Simulation summary

Task: estimate the DFT (PBEsol) result for ordered Cs0.5Rb0.5CaAs0.5Sb0.5 (P4mm).
Answer: m_e* 0.22 mₑ

Q: What does HSE06 hybrid DFT give for WTa2 (P4/nmm)?
A: The calculated bandgap energy is 0.0 eV.

Task: estimate the RPA@r2SCAN result for V2CuC (R-3m).
Answer: ΔH_f -0.2 eV per atom

Q: What does r2SCAN+D3(BJ) give for ordered FrNaTe0.75Se0.25 (I4mm) (+2% axial strain in the [110] direction)?
A: The calculated bandgap energy is 2.2 eV.

Task: estimate the optB88-vdW result for Sr2PCl (R-3m).
Answer: mean atomic volume 30 Å³/atom

In experiments on ZnC4H4O4 (C2), the volume is 10.35 Å³/atom (293 K, diffraction).
Q: What does MACE-MPA-0 (machine-learned potential) give for ZnC4H4O4 (C2)?
A: The mean atomic volume is 11 Å³/atom.

Q: What does vdW-DF3-opt1 give for KInTe2 (I-4m2)?
A: The calculated smallest direct gap is 0.783 eV.

Task: estimate the SCAN result for WTiC2 (Amm2) (remark: doubtful: it includes the strain energy of another functional's geometry).
Answer: ΔH_f -0.2 eV per atom